{"compound": "HfTiO4", "space_group": "P21/m", "system": "(010) surface, 5.5 Å film", "method": "HSE06", "conduction band minimum below the vacuum level [eV]": 3.2}
{"compound": "3R-molybdenum disulfide", "system": "freestanding sheet, 2 monolayers", "method": "r2SCAN+D3(BJ)-ATM", "remark": "doubtful", "ionization energy [eV]": 5.7, "experiment": "MoS2 (2H monolayer, P63/mmc): ionisation energy 6.02 eV (monolayer, UPS)"}